Computed values

According to PW91, IrCuAl4 [P4/mmm] has a D(E) averaged from about 0.2 eV below to about 0.2 eV above EF of 0.409 states/eV per atom.

According to DFT (PBEsol), GeSiN2O [Cm] (-1.5% biaxial strain in the (100) plane) has a mh* (harmonic average over directions) of 1.817 m₀, an energy relative to the unstrained structure of 5.553 meV atom⁻¹ and a mean in-plane normal stress in the tension-positive convention of -4.495 GPa.

At the DFT (PBE) level, monoclinic ordered Sc0.25Ga0.25Al0.5N [#6] shows a calculated bandgap energy of 3.06 eV.

Measurements on CdS (F-43m) find a volume of 24.81 Å³/atom (diffraction). According to DFT (PBE), CdS [P63/mmc] has a cell volume per atom of 21.2 Å^3/atom.

According to DFT (PBEsol), GaAl2N3 [Cmc21] has a cell length a of 3.137 angstrom, a b-axis lattice constant of 16.28 angstrom, a cell parameter along the c axis of 5.061 angstrom, a crystal density of 4.260 g/cm3, an average nearest-neighbor distance of 1.899 angstrom and a distance from gallium to the closest atom in its first coordination shell of 1.939 angstrom.

At the PET-OMat-S (machine-learned potential) level, Cu2O [Pn-3m] shows a minimum optical phonon frequency ω_min at the Γ point (imaginary modes negative) of 43.60 cm⁻¹.

According to PET-OMat-S+D3(BJ) (machine-learned potential), triclinic TaYBr7Cl [#1] (+2.4% biaxial strain in the (100) plane) has an energy relative to the unstrained structure of 2.162 meV atom⁻¹ and a mean in-plane normal stress in the tension-positive convention of 0.406 GPa.

Experimentally, Bi (phase not stated) has a band gap of 0.8 eV (monolayer, planar honeycomb bonded to SiC(0001), topologically nontrivial gap). According to PBE+D3(BJ), bismuth-II has a calculated bandgap energy of 0.00 eV.

According to PET-MAD-S 1.6 (machine-learned potential), monoclinic Mo2Nb2Hf2C5 [#8] (-1.6% biaxial strain in the (001) plane) has a cell volume per atom of 12.0 Å^3/atom.

According to optB88-vdW, hexagonal ZrWTe4 [#187] (on the lattice of WMoTe4) has a D(E) averaged from about 0.2 eV below to about 0.2 eV above EF of 0.396 states/eV per atom.

According to DFT (PBE), ZnSiN2 [P3m1] (+1% uniaxial strain along [0001]) has a conduction-band effective mass of 0.21 m₀.

According to PBE+SOC, tetragonal indium(III) arsenide [#123] (on the lattice of InSb) (remark: doubtful) has a ⟨vF⟩ of 9.961 10⁵ m/s.

At the MS2 level, AlVO4 [I41/a] shows a mh* (harmonic average over directions) of 1.520 m₀.

At the HSEsol level, tetragonal zirconium germanate [#119] (+3% biaxial strain in the (110) plane) shows a calculated bandgap energy of 4.63 eV.

According to PET-OMat-S (machine-learned potential), TaMo3N4 [R-3m] (remark: without LO-TO splitting) has a highest phonon wavenumber at q = 0 (without LO–TO splitting) of 539 cm⁻¹.

According to PET-OMat-S (machine-learned potential), tetragonal Mo8N5 [#115] has a cell volume per atom of 11.6 Å^3/atom.

At the DFT (PBEsol) level, SrHfSe3 [Pm-3m] shows a crystal density of 6.095 g/cm3, an average nearest-neighbor distance of 2.791 angstrom, a cell length a of 5.156 angstrom and an average distance from the Se site to its 2 nearest neighbors of 2.578 angstrom.

As measured, unstrained BN (F-43m) has a volume of 5.91 Å³/atom (diffraction). According to DFT (PBE), w-boron nitride [#186] (+1% uniaxial strain along [1-100]) has a cell volume per atom of 6.0 Å^3/atom.

At the DFT (PBEsol) level, ZrTi2VSi4 [Pmm2] shows a cell volume per atom of 15.0 Å^3/atom.

At the DFT (PBEsol) level, monoclinic SnGeSiN4 [#6] (-0.5% uniaxial strain along [100]) shows a cell length a of 7.908 angstrom, a b-axis lattice constant of 3.125 angstrom, a cell parameter along the c axis of 8.109 angstrom, a crystal density of 5.148 g/cm3, an average nearest-neighbor distance of 1.828 angstrom and a distance from germanium to the closest atom in its first coordination shell of 1.814 angstrom.

According to DFT (PBEsol), monoclinic Nb2Ti4C3N3 [#6] (-0.8% biaxial strain in the (001) plane) has a calculated bandgap energy of 0.00 eV.

According to PBEsol+D3(BJ), monoclinic In2CdSe2Te2 [#5] (-1.5% uniaxial strain along [100]) has a conduction-band effective mass of 0.08 m₀.

According to r2SCAN meta-GGA, rhombohedral GeSi6 [#160] (+3% shear strain between [11-20] and [1-100]) has a calculated bandgap energy of 0.44 eV.

According to SCAN, Pt2GeSi [Pmc21] (+2.25% shear strain between [100] and [001]) has a D(E) averaged from about 0.2 eV below to about 0.2 eV above EF of 0.230 states/eV per atom.

According to DFT (PBE), monoclinic InZn2Sc3O8 [#8] (+0.5% biaxial strain in the (010) plane) has a mh* (harmonic average over directions) of 1.017 m₀, an energy relative to the unstrained structure of 0.321 meV atom⁻¹ and a mean in-plane normal stress in the tension-positive convention of 1.009 GPa.

At the DFT (PBEsol) level, rhombohedral lanthanum aluminum oxide [#167] shows a conduction-band effective mass of 0.83 m₀.

According to PET-OMAD-S (machine-learned potential), monoclinic Ga2NP [#8] (+1.5% uniaxial strain along [001]) has an energy relative to the unstrained structure of 1.683 meV atom⁻¹ and a stress along the uniaxial loading direction (positive for tension) of 2.296 GPa.

According to DFT (PBE), rhombohedral AsAlO3 [#160] (at 4.5 GPa) has a volume strain εV of -4.094 %.

At the DFT (PBEsol) level, a sheet of Ge2SSe (+2% biaxial strain in its plane) shows an ionization energy of 4.71 eV.

At the PBE+U level, hexagonal CoIr2Ba3O9 [#194] shows an enthalpy of formation of -2.08 eV atom⁻¹.

According to DFT (PBE), cubic AsTe [#225] (-1% biaxial strain in the (111) plane) has an energy relative to the unstrained structure of 0.799 meV atom⁻¹ and a mean in-plane normal stress in the tension-positive convention of -0.596 GPa.

According to DFT (PBE), triclinic Al2GaInS5O [#1] has a calculated smallest direct gap of 1.562 eV.